Computed values

- Ge2TaZr (Pmm2): DFT-PBE D(E) averaged from about 0.2 eV below to about 0.2 eV above EF 0.480 states/eV per atom
- O6SnSr2Ti (I4/m): DFT-PBEsol ρ_calc 5.805 g cm⁻³, average nearest-neighbour interatomic distance 2.092 Å, lattice constant a 5.585 Å
- h-BN (P63/mmc): optB88-vdW (remark: doubtful) harmonic average of the effective mass of holes over crystal directions 0.975 mₑ
- omega-phase titanium: DFT-PBEsol second-order elastic constant C13 59.74 GPa, second-order elastic constant C33 258.7 GPa, second-order elastic constant C44 52.90 GPa, Poisson's ratio from the Hill-averaged bulk and shear moduli 0.284, speed of sound (longitudinal, polycrystalline) 6.505 km s⁻¹, shear sound speed (polycrystalline) 3.575 km s⁻¹; vs experiment: C13 60.8 GPa (300 K, measured polycrystal stiffness), C33 228.4 GPa (300 K, measured polycrystal stiffness), C44 70.5 GPa (300 K, measured polycrystal stiffness); Ti (P63/mmc): Poisson's ratio 0.321 (293 K), longitudinal speed of sound 6.07 km/s (polycrystal, 295 K), transverse speed of sound 3182 m/s (293 K)
- Al6Cu2Ir (I4/mmm), pressure: 3 GPa: MS2 D(E) averaged from about 0.2 eV below to about 0.2 eV above EF 0.329 states/eV per atom
- anti-La2O3-type Mg3Sb2, -0.75% isotropic strain within the (0001) plane: DFT-PBEsol volume per atom 25.5 Å^3/atom; vs experiment: unstrained Mg3Sb2 (P-3m1): volume 26.18 Å³/atom (diffraction)
- AgCo2Ni (Pmm2): PET-OMat-S (machine-learned potential) volume per atom 12.6 Å^3/atom
- Ge2O8SiZr (Cmmm), +1.6% biaxial strain in (001), no Poisson relaxation: DFT-PBEsol computed smallest direct gap 1.942 eV
- Li2SiO3 (Cmc21): DFT-PBE ΔHf -2.54 eV atom⁻¹; vs experiment: formation enthalpy -1648.1 kJ/mol, or -2.8469 eV/atom (298 K)
- ordered Ge0.25Si0.75O2 (C2/m): DFT (LDA) harmonic average of the effective mass of holes over crystal directions 1.264 mₑ
- BrFHf2N2, 2D form: DFT-PBE average nearest-neighbour interatomic distance 2.297 Å, thickness excluding van der Waals radii 5.850 Å, lattice constant a 3.591 Å, mean F-site bond distance (CN = 6) 2.544 Å
- BST50 (Amm2), uniaxial ε_[001] = -4.5%, ε⊥ = 0: DFT-PBEsol min. optical phonon freq. at Γ (imag. as negative) -113.5 cm⁻¹, average ε∞ 6.564, polarization-averaged long-wavelength refractive index 2.562; vs experiment: Ba0.5Sr0.5TiO3 (alloy, Pm-3m): electronic permittivity 5.72 (298 K, square of refractive index, film deposited at 40% OMR, refractive index squared), refractive index 2.37 (film, at 600 nm, 298 K)